DFT results

Formula  Space group  System  Functional  Remark  Result  expt.
MoVHfN3  #156  at 4.5 GPa  DFT (LDA)  -  theoretical energy band gap 0.1 eV  -
MgCdPI  P3m1  -0.5% biaxial strain in the (0001) plane  PBE+D3(BJ)  -  cell parameter a 4.324 Å; lattice constant c 7.482 Å; density ρ 4.038 g/cm³; ⟨d_NN⟩ 2.555 Å; shortest bond length from P to its first coordination sphere 2.406 Å; longest center-to-vertex distance in the P coordination polyhedron 2.498 Å  -
Zn3Cd4MgO8  #6  +1.2% uniaxial strain along [001]  DFT-r2SCAN  -  electron effective mass 0.15 m₀  -
zinc-blende SnGe  -  -  MACE-MPA-0 (machine-learned potential)  -  atomic volume 28 A^3/atom  -
GaInY2O6  #164  -  DFT-HSE06  -  theoretical energy band gap 2.7 eV  -
HfZrSiO6  #3  at 0.5 GPa  HSE06@PBE  -  theoretical energy band gap 6.3 eV  -
SnCaO2S  #123  at 3 GPa  DFT-PBE  doubtful  N(E) within ~0.2 eV of E_F 0.024 states/eV per atom  -
TaBiPb2O6  #38  +3.38% shear strain between [001] and [100]  DFT (LDA)  -  electron effective mass 0.52 m₀  -
Ta2Nb2AsP3  C2  -  DFT (LDA)  -  cell parameter a 4.713 Å; b lattice parameter 11.32 Å; lattice constant c 4.712 Å; density ρ 9.455 g/cm³; ⟨d_NN⟩ 2.513 Å; lattice angle β of the conventional cell 90.20 °  -
La3Tl  Pm-3m  -  CHGNet 0.3.0 (machine-learned potential)  -  atomic volume 33 A^3/atom  volume = 32.39 Å³/atom (diffraction)
Ti2HfBa3O9  #123  at 15 GPa  WC  doubtful  directionally averaged hole effective mass (harmonic mean) 1.105 m₀  -
CrV3O8  #65  +1.5% biaxial strain in the (001) plane  DFT-PBEsol  -  N(E) within ~0.4 eV of E_F 0.467 states/eV per atom; DOS spin polarization near E_F 57.76 %; largest local magnetic moment (spin contribution) 1.996 μB; energy difference ΔE with respect to the unstrained lattice 5.354 meV/atom; mean in-plane stress σ_∥ (positive = tensile) 5.864 GPa  -